Calculated properties

Within DFT-PBE, Ti<sub>2</sub>HfMoSi<sub>4</sub> (space group #25) is found to have a ΔE<sub>f</sub> of -0.39 eV per atom.

tetragonal hafnium oxide (-1% (001) biaxial strain) was studied in DFT-PBE, where its cell parameter a equals 3.567 Å, its unit-cell edge length c equals 5.264 Å, its ρ equals 10.44 g cm⁻³, its nearest-neighbor distance averaged over all atoms equals 2.064 Å, its smallest first-neighbour distance of oxygen equals 2.064 Å and its maximum first-shell bond length around oxygen equals 2.064 Å. When unstrained HfO2 (phase not stated) is measured, the density is 10.2 g/cm³.

Within PET-OMat-S (machine-learned potential), PtNiSi2 (space group P4mm) (+3% uniaxial strain along [100]) is found to have a strain energy per atom of 1.675 meV per atom and a uniaxial stress σ (positive in tension) of 1.383 GPa.

Within WC, spinel cadmium indate (uniaxially strained by +1.5% along [110]) is found to have a cell volume per atom of 14.2 Å3/atom. Experimentally, unstrained CdIn2O4 (Fd-3m) has a volume of 13.75 Å³/atom (diffraction).

Ag<sub>3</sub>Sb (space group #59) ((010) biaxial strain, ε<sub>∥</sub> = +3%, ε<sub>⊥</sub> = 0) was studied in DFT-PBEsol, where its nearest-neighbor distance averaged over all atoms equals 2.946 Å, its smallest first-neighbour distance of antimony equals 2.958 Å and its maximum first-shell bond length around antimony equals 3.138 Å.

Within DFT-PBE, HfTi<sub>2</sub> (space group #12) is found to have a cell parameter a of 10.94 Å, a b-axis lattice constant of 3.061 Å, a unit-cell edge length c of 7.070 Å, a ρ of 7.926 g cm⁻³, a nearest-neighbor distance averaged over all atoms of 2.923 Å and a ∠(a, c) of the conventional cell of 103.8 degrees.

Within SevenNet-l3i5 (machine-learned potential), K<sub>3</sub>As<sub>5</sub>O<sub>9</sub> (space group #157) (remark: without LO-TO splitting) is found to have a highest phonon wavenumber at q = 0 (without LO–TO splitting) of 802 cm⁻¹.

Within DFT-PBE, CuInTe2 (space group R3m) is found to have a density of electronic states g(E) within roughly 0.2 eV on either side of the Fermi level of 0.149 states/eV per atom.

Rb<sub>2</sub>TeF<sub>6</sub> (space group #225) was studied in PET-OMat-S (machine-learned potential), where its cell volume per atom equals 21.2 Å3/atom.

HfTiV<sub>2</sub>O<sub>8</sub> (space group #3) (at a pressure of 4.5 GPa) was studied in DFT-PBEsol, where its maximum first-shell bond length around vanadium equals 1.958 Å and its (V − V<sub>0</sub>)/V<sub>0</sub> equals -2.343 %.

Within HSE06@PBE, Mg<sub>2</sub>GeSiO<sub>6</sub> (space group #9) (+2.4% (010) biaxial strain) is found to have a theoretical energy gap of 5.13 eV.

Within DFT-PBEsol, a two-dimensional crystal of NbWS<sub>4</sub> (uniaxially strained in-plane by -1%, normal to a shortest lattice vector) is found to have an E<sub>vac</sub> − E<sub>F</sub> of 5.95 eV.

Within MACE-MPA-0 (machine-learned potential), SrSc<sub>2</sub>PbO<sub>6</sub> (space group #123) (at a pressure of 3 GPa) is found to have a cell volume per atom of 13.8 Å3/atom.

Li2InGaO4 (space group C2/m) was studied in MACE-MPA-0 (machine-learned potential), where its cell volume per atom equals 10.3 Å3/atom.

Within DFT-HSE06, a two-dimensional crystal of WMoO<sub>6</sub> is found to have a theoretical E<sub>g</sub> (direct) of 1.882 eV.

3R-MoSe2 (space group R3m) (-2% biaxial strain in the (0001) plane) was studied in PBE+D3(BJ), where its cell parameter a equals 3.218 Å, its unit-cell edge length c equals 19.22 Å, its ρ equals 7.338 g cm⁻³, its nearest-neighbor distance averaged over all atoms equals 2.516 Å, its smallest first-neighbour distance of selenium equals 2.515 Å and its maximum first-shell bond length around selenium equals 2.517 Å. Experiment gives unstrained MoSe2 (3R, R3m) a = 3.292, c = 19.392 Å. Experiment gives unstrained MoSe2 (P63/mmc) a density of 6.9 g/cm³.

Within PET-OMAD-S (machine-learned potential), cubic tungsten trioxide (-3% uniaxial deformation along [110], cell otherwise fixed) is found to have a strain energy per atom of 15.80 meV per atom and a uniaxial stress σ (positive in tension) of -12.51 GPa.

CuAlNF (space group #156) was studied in DFT-r2SCAN, where its average electron effective mass equals 0.50 mₑ.

lead scandium niobate (space group #123) was studied in SevenNet-0+D3(BJ) (machine-learned potential), where its cell volume per atom equals 13.7 Å3/atom.

GaAl<sub>2</sub>As<sub>3</sub> (space group #119) (in the unit cell of GaAl<sub>2</sub>P<sub>3</sub>) was studied in HSE06@PBE, where its theoretical E<sub>g</sub> (direct) equals 2.216 eV.

Pb<sub>2</sub>HfSnO<sub>6</sub> (space group #99) was studied in DFT-PBE, where its ρ equals 9.288 g cm⁻³, its nearest-neighbor distance averaged over all atoms equals 2.160 Å, its cell parameter a equals 5.849 Å, its unit-cell edge length c equals 4.220 Å and its average first-shell bond length around the Sn site equals 2.041 Å.

SrMgFeH<sub>6</sub> (space group #216) was studied in mBJ, where its average electron effective mass equals 1.44 mₑ.

rock-salt niobium carbide (space group #225) was studied in SCAN, where its density of electronic states g(E) within roughly 0.2 eV on either side of the Fermi level equals 0.359 states/eV per atom and its avg. Fermi velocity v<sub>F</sub> equals 8.326 10⁵ m/s.

AgCuO<sub>4</sub> (space group #74) (uniaxially strained by +1% along [010]) was studied in MACE-MPA-0 (machine-learned potential), where its strain energy per atom equals 0.293 meV per atom and its uniaxial stress σ (positive in tension) equals 0.667 GPa.

Within GW (G0W0 from PBE), HfPtSi (space group #216) is found to have a theoretical E<sub>g</sub> (direct) of 2.433 eV.

Within BLYP, TiTa (space group #25) is found to have a cell volume per atom of 18.3 Å3/atom.

tetragonal SnTiO<sub>3</sub> (space group #99) was studied in DFT-PBEsol, where its cell volume per atom equals 12.9 Å3/atom.

hcp hafnium was studied in DFT-r2SCAN, where its density of electronic states g(E) within roughly 0.2 eV on either side of the Fermi level equals 0.658 states/eV per atom and its avg. Fermi velocity v<sub>F</sub> equals 4.650 10⁵ m/s.

Within DFT-PBEsol, Hf<sub>4</sub>TiO<sub>10</sub> (space group #12) (remark: doubtful) is found to have an average electron effective mass of 2.22 mₑ.

Within SevenNet-l3i5 (machine-learned potential), In3O4Br (space group P4/mmm) is found to have a cell volume per atom of 16.4 Å3/atom.

Within DFT-PBEsol, SrCaNi<sub>4</sub>As<sub>4</sub> (space group #12) is found to have a cell parameter a of 10.76 Å, a b-axis lattice constant of 4.083 Å, a unit-cell edge length c of 8.164 Å, a ρ of 6.630 g cm⁻³, a nearest-neighbor distance averaged over all atoms of 2.497 Å and a ∠(a, c) of the conventional cell of 112.4 degrees.

AgGa (space group #166) (in the unit cell of AgAl) was studied in DFT-PBEsol, where its out-of-plane (c-axis) ρλ product equals 10.18 10⁻¹⁶ Ω m².